First-principles data

Task: estimate the MN15-L result for CrInPt2 [P4/mmm] (-2.4% biaxial strain in the (001) plane).
Answer: largest spin moment on one atom 3.986 μB

Q: What does HISS give for Nb3S4Se4Ti [P3m1] (at 4.5 GPa)?
A: The largest spin moment on one atom is 0.628 μB.

Task: estimate the PBE0 result for perovskite neodymium gallium oxide (+3% biaxial strain in the (001) plane).
Answer: largest spin moment on one atom 2.832 μB
In the lab, unstrained NdGaO3 (Pnma) shows an ordered moment of 1.1 μB (for Nd, powder neutron diffraction).

Task: estimate the optPBE-vdW result for U4Te3O4 [I4/mmm].
Answer: largest spin moment on one atom 2.483 μB

Task: estimate the vdW-DF result for Ba3NiO4 [R-3c] (+1% biaxial strain in the (0001) plane).
Answer: largest spin moment on one atom 1.260 μB

Q: What does r²SCAN give for manganese selenogallate [I-4] (spins up-down-up-down)?
A: The largest spin moment on one atom is 4.232 μB and the energy relative to the parallel start is -6.045 meV per Mn atom.
Experiment gives MnGa2Se4 (I-4) an ordered moment of 4.8 μB (for Mn, neutron powder diffraction at 4.2 and 3 K).

Q: What does LDA+U give for vanadium(II) selenide [Cmcm] (+1.5% uniaxial strain along [010])?
A: The largest spin moment on one atom is 2.560 μB.

Q: What does r²SCAN+rVV10 give for α-oxygen (+2% uniaxial strain along [010])?
A: The largest spin moment on one atom is 0.830 μB.